Simulation summary

Ga20La12O47S in P1 by hybrid DFT (HSE06) => computed least direct gap 3.96 eV, computed band gap with spin-orbit coupling 3.96 eV, density 6.22 g/cm³, energy above competing phases 20 meV/atom
AsMgPSi in I2_12_12_1 by DD-RSH-CAM with spin-orbit coupling => computed excess of the least direct gap over the band gap by DD-RSH-CAM 0.00 eV
CuRb2TaTe4 in Fddd by hybrid DFT (HSE06) => computed least direct gap 1.87 eV, computed band gap with spin-orbit coupling 1.50 eV
AgGaMgSe3 in Cm by DD-r2SCANH with spin-orbit coupling => computed band gap 1.67 eV
GaLaZn in P6_3/mmc by DFT (r2SCAN) => bulk modulus 66 GPa
(101) CoP surface in Pnma by DFT (r2SCAN) => surface energy 1.36 J/m²
BaYMg17 in R3m by DFT (LDA) => density 2.35 g/cm³, energy above competing phases 19 meV/atom, states at Fermi level 0.50 per eV per atom
Nb2Te3 in C2/m by r2SCAN+rVV10 => formation energy -0.54 eV per atom
(401) CuGaSr surface in P2_13 by r2SCAN+rVV10 => surface energy 1.05 J/m²
(31-4) Ge6Mg7Nd4 surface in C2/m by DFT (r2SCAN) (remark: on (31−4), next to Ge, Mg and Nd) => barrier to splitting adsorbed H2 in r2SCAN 0.37 eV, barrier to splitting gaseous H2 in r2SCAN 0.134 eV, energy of H2's fragments side by side in r2SCAN -0.15 eV, transition-state energy for splitting H2 in r2SCAN 0.13 eV
MoTe2 in P-6m2 by rev-vdW-DF2 => formation energy -0.24 eV per atom; vs experiment: MoTe2 (P21/m): formation enthalpy = -84 kJ/mol (powder, 298.15 K, quoted from O'Hare and Hope)
CuAu7 in Fm-3m by DFT (r2SCAN) => density 17.66 g/cm³, energy above competing phases 24 meV/atom, cohesive energy 3.45 eV/atom, states at Fermi level 0.26 per eV per atom
Zr3V3C in Fd-3m by DFT (r2SCAN) => shear modulus 53 GPa, Young's modulus 137 GPa
BaPd3Zn2 in P6/mmm, V(Zn)[0] by DFT (r2SCAN) => change of the net moment by a vacancy 0.00 μB
TlAg7Cd4Ge4S16 in P1 by r2SCANh => magnetic moment 0.00 μB per atom
AuMgY in P-62m by DFT (r2SCAN) => bulk modulus 77 GPa